We ran r2SCAN+rVV10 with HSE06 band edges on a fluorine substitutional on selenium in tetragonal Al2TeSe2 (No. 109) (in the growth that favours it most) and found that its formation energy with Fermi level at valence band top (charge +1) is -0.07 eV, its formation energy with Fermi level at valence band top (charge 0) is 2.11 eV and its formation energy with Fermi level at valence band top (charge -1) is 3.59 eV. We ran HSE06 on ScPSe4 (P-1) and found that its calculated layer band gap is 2.12 eV. When a carbon substitutional on tin in cassiterite (SnO2) is calculated with r2SCAN with HSE06 band edges (remark: further charges may be stable), the transition level above valence band (+1/0) is 1.28 eV and the transition level below conduction band (+1/0) is 1.56 eV. We ran r2SCAN+rVV10 on tsumoite (BiTe) and found that its volume is 35 Å³/atom. Measurements on it find a volume of 33.94 Å³/atom (diffraction). We ran r2SCAN with HSE06 band edges on a magnesium substitutional on bismuth in monoclinic Bi2O2(SO4) (No. 15) (in the growth that favours it most) and found that its formation energy with Fermi level in mid gap is 0.62 eV. When a rhombohedral InIrSe3(0001) slab (No. 148) (top layer 3 Se, then Ir, from the bulk band edges) is calculated with r2SCAN+rVV10, the ionization energy is 6.0 eV. We ran r2SCAN on the (001) surface of CeCoAl (C2/m) (ending in Ce over CoAl) and found that its outer atoms move out from slab middle (Ce) is -0.10 Å. When a cadmium self-interstitial in trigonal HgCdTe2 (No. 156) (in the growth that favours it most) is calculated with r2SCAN+rVV10 with HSE06 band edges (remark: further charges may be stable), the formation energy with Fermi level in mid gap is 1.09 eV. When a triclinic Ho2Zn(SO4)2(TeO3)2(011) slab (No. 2) (top layer O, then a half layer of S2O2, O, O and Ho, from the bulk band edges) is calculated with r2SCAN (remark: 4f levels left out), the ionization energy is 9.5 eV. We ran HSE06 on a trigonal Mg3Ta6O11(10-10) slab (No. 164) (top layer a half layer of O, then MgO, from the bulk band edges) and found that its electron affinity is 2.8 eV. We ran r2SCAN with HSE06 band edges on a calcium-on-titanium antisite defect in Ruddlesden-Popper Ca3Ti2O7 and found that its zero phonon line (electron capture at charge -1) is 2.75 eV, its relaxation energy (electron capture at charge -1) is 0.99 eV, its mean phonon energy (electron capture at charge -1) is 52 meV, its lower bound on the Huang Rhys factor (electron capture at charge -1) is 19.0, its classical barrier to nonradiative capture (electron capture at charge -1) is 0.79 eV and its emission peak if radiative (electron capture at charge -1) is 1.77 eV. When a random solid solution of FexAl1−xPt3 (x = 0.5) (No. 221) is calculated with r2SCAN, the formation energy is -0.5 eV/atom.